Simulation summary

r2SCAN meta-GGA gives MgPbSn2Te4 (P2/m) (remark: doubtful: the gap is so narrow that the bands may be crossed or inverted) a calculated VBM–CBM gap of 0.13 eV. optPBE-vdW predicts that GaAlAs2 (P3m1) (+1.5% biaxial strain in the (0001) plane, other dimensions held) has a calculated VBM–CBM gap of 0.34 eV. HSE06 hybrid DFT predicts that monoclinic Ag<sub>2</sub>CO<sub>3</sub> has a calculated VBM–CBM gap of 2.05 eV. Experimentally, it has a band gap of 2.36 eV (monoclinic, powder, UV-vis diffuse reflectance). MS0 predicts that Al1 Ga1 P1 Sb1 (#25) (biaxially strained by +1% in the (010) plane) has a calculated VBM–CBM gap of 0.30 eV.